First-principles data

Calculations on Pd<sub>2</sub>Te<sub>3</sub> in R-3m, #166 with r2SCAN+rVV10 yield a states at the Fermi level of 0.51 per eV per atom.
Calculations on AgBa<sub>2</sub>P<sub>2</sub> in C2/m, #12 with r2SCAN+rVV10 yield a volume of 28 Å³ per atom.
Calculations on Cr2(CN2)3 in R-3c with DFT-r2SCAN yield a bulk over shear modulus of 2.24, a longitudinal sound speed of 7.49 km/s, a transverse sound speed of 3.96 km/s, a mean sound speed of 4.42 km/s, a Debye temperature of 591 K and a minimum lattice thermal conductivity of 1.7 W/(m K).
Calculations on In<sub>5</sub>Ir<sub>2</sub>Y in Immm, #71 with DFT-r2SCAN yield a resistivity times mean free path along worst axis of 23.7 ×10⁻¹⁶ Ω m².
Calculations on Cu<sub>3</sub>PtSr<sub>4</sub> in Pmm2, #25 with DFT-r2SCAN yield an elastic constant (C11) of 58.9 GPa, an elastic constant (C12) of 23.8 GPa, an elastic constant (C13) of 24.2 GPa, an elastic constant (C22) of 65.7 GPa, an elastic constant (C23) of 24.1 GPa and an elastic constant (C33) of 42.9 GPa.
Calculations on AgPdBa<sub>2</sub> in P2<sub>1</sub>/m, #11 with DFT-r2SCAN yield an elastic constant (C46) of 0.2 GPa.
Calculations on PdCaSr<sub>2</sub>Ba in P4/mmm, #123 with DFT-r2SCAN yield a reflectance (450 nm) of 47 %, a reflectance (550 nm) of 50 %, a reflectance (633 nm) of 53 % and a reflectance (650 nm) of 54 %.
With DFT-r2SCAN, we obtain for Ga<sub>5</sub>PtTi<sub>6</sub> in Immm, #71 an elastic constant (C11) of 190 GPa, an elastic constant (C12) of 110 GPa, an elastic constant (C13) of 98.4 GPa, an elastic constant (C22) of 202 GPa, an elastic constant (C23) of 100 GPa and an elastic constant (C33) of 193 GPa.
With DFT-r2SCAN, we obtain for Sc5AgAu4 in P4/mmm a unscreened plasma energy of free electrons of 5.32 eV, a least unscreened plasma energy over polarisations of 4.70 eV, a lowest plasmon of 11.87 eV, a plasmonic quality −ε1/ε2 at 633 nm of 0.53, a sunlight absorbed by an opaque piece of 41 % and a daylight through a 10 nm film of 60 %.
Calculations on C15 Laves phase Mg<sub>2</sub>Ce in Fd-3m, #227 with DFT-r2SCAN yield a mean Bader basin volume (Ce) of 31.1 Å³ and a mean Bader basin volume (Mg) of 25.9 Å³.
Calculations on Bi<sub>2</sub>Ga<sub>2</sub>Ba in I4/mmm, #139 with r2SCAN+rVV10 yield a mean interband ε2 from 800 to 2500 nm of 20.
Measurements on Ag2Te (P21/c) find a mean speed of sound of 1.36 km/s (polycrystal, 98% dense, average of measured longitudinal and transverse speeds). Measurements on Ag2Te (α, monoclinic, P21/c) find a Debye temperature of 150 K (80 K). Calculations on Ag<sub>2</sub>Te in P-3m1, #164 with r2SCAN+rVV10 yield a bulk over shear modulus of 4.10, a longitudinal sound speed of 2.56 km/s, a transverse sound speed of 1.10 km/s, a mean sound speed of 1.24 km/s, a Debye temperature of 129 K and a minimum lattice thermal conductivity of 0.32 W/(m K).